First-principles data

[r2SCAN meta-GGA] rhombohedral AlCoO3 (space group R3c, no. 161): density = 5.24 g/cm3, energy relative to competing phases = 12 meV atom⁻¹, crystal binding energy relative to isolated atoms = 5.67 eV per atom
[r²SCAN+rVV10] (SF3)(BF4) (space group P23), no spin: V/N = 14.6 A^3/atom [experiment: (SF3)(BF4) (Pnma): volume = 13.77 Å³/atom (diffraction)]
[r²SCANh] triclinic Ga4Au3NaS8 (space group P1, no. 1): V/N = 22.9 A^3/atom
[r2SCAN meta-GGA] K2S2O6 (space group P321): magnetic moment = 0.00 μ_B/atom
[r2SCAN meta-GGA] trigonal TaTiCrO6 (space group P312, no. 149): maximum atomic magnetic moment μ_max = 2.34 μ_B, spontaneous magnetization = 0.00 T, lowest energy among non-FM spin configurations, referenced to FM = -3 meV per magnetic atom
[r2SCAN meta-GGA] pyrite-type zinc(II) fluoride: magnetic moment = 0.00 μ_B/atom
[HSE06 hybrid DFT] cadmium(II) telluride: calculated bandgap energy = 1.49 eV [experiment: band gap = 1.5 eV (bulk)]
[r²SCAN+rVV10] tetragonal HfGeTe (space group P4/nmm, no. 129): formation enthalpy = -0.78 eV per atom
[r²SCAN+U] rhombohedral NiZn7O8 (space group R3m, no. 160): magnetic moment = 0.00 μ_B/atom
[HSE06 hybrid DFT] orthorhombic Re2WZrN6 (space group Cmcm, no. 63): calculated bandgap energy = 0.48 eV
[r2SCAN meta-GGA] rhombohedral TiMgSc2B4N2 (space group R-3m, no. 166): formation enthalpy = -1.20 eV per atom
[strained cells' levels (r²SCAN, without spin-orbit coupling)] monoclinic Ca4SbBr5 (space group P2/m, no. 10): hole deformation potential Ξh = 3.0 eV
[r²SCAN+rVV10] orthorhombic trifluoroamine oxide (space group Pnma, no. 62), (010) facet: surface energy γ = 0.01 J/m^2
[r2SCAN meta-GGA] BaSr8La3O12 (space group P4/mmm): minimum principal-axis plasma energy ħω_p,min = 3.25 eV, principal plasma energy ratio ħω_p,mid/ħω_p,max = 1, solar-weighted absorptance of a planar surface = 57 %, visible light transmission (VLT) at 200 nm film thickness = 11 %, localised surface plasmon Q factor (−ε1/ε2) for 555 nm light = 0.00, reflectivity R(λ = 555 nm) = 7 %
[r²SCAN+rVV10] Zr3TiO8 (space group I-42m): density = 5.66 g/cm3, energy relative to competing phases = 18 meV atom⁻¹, crystal binding energy relative to isolated atoms = 7.48 eV per atom
[Meep, on r²SCAN] rhombohedral Hf2AsN2 (space group R-3m, no. 166): wire-grid PER at 193 nm = 21.2 dB, 193 nm transmittance as a wire-grid polarizer = 29 %